formula, space group, case, functional, remark, CBM depth below vacuum [eV], experimental value
Na2CdSnTe4, I-42m, "(1 0 0) surface, 4.1 Å film", DFT (LDA), -, 4.29, -
GaAl2As3, Imm2, "(100) surface, 4.0 Å film", PW91, -, 3.54, -
SrCaSbI, P4/mmm, "(1 1 0) surface, 6.6 Å film", PBE+D4, -, 3.05, -
chalcopyrite CdSnAs2, -, "(1 1 0) surface, 4.3 Å film", DFT-PBEsol, -, 4.23, CdSnAs2 (I-42d): electron affinity = 4.9 eV
RbSrCO3F, -, "(11-20)-cut slab, about 8 Å thick", DFT-PBEsol, -, 1.69, -
thortveitite-type Mg2As2O7, C2/m, "(1 1 0) surface, 15.5 Å film", DFT-PBE, -, 4.48, -
GeTe, -, "(11-20)-cut slab, about 13 Å thick", DFT-r2SCAN, -, 4.10, -
InB3P2Sb2, R3m, "(11-20) surface, 7.4 Å film", PBE+D3(BJ), -, 4.25, -
SnPt2S2Se4, C2, "atomically thin sheet, 2 layers", rev-vdW-DF2, -, 4.75, -
Bi2SeTe2, R3m, "sheet, 2 layers", PBE+D3, doubtful, 5.05, -
Al6Te3SeS2, -, atomically thin sheet, LAK, doubtful, 3.35, -
rock-salt CaTe, -, "(1 1 0) surface, 11.1 Å film", DFT-HSE06, -, 2.54, CaTe (Fm-3m): electron affinity = 3.53 eV (temperature dependence of conductivity and thermionic emission)
ordered In0.5Ga0.5N, Cm, "(0 1 0) surface, 5.0 Å film", DFT-PBEsol, -, 4.75, -
alpha-GeSe, Pnma, "sheet, 1 layer", DFT (LDA), -, 3.61, GeSe (Pnma): electron affinity = 4.27 eV (ionisation energy less the band gap)
ordered In0.8Ga0.2As, R3m, "(11-20) surface, 6.4 Å film", DFT-PBEsol, -, 4.60, -
ZrSnS4, P2/m, "atomically thin sheet, 3 layers", DFT-HSE06, -, 6.21, -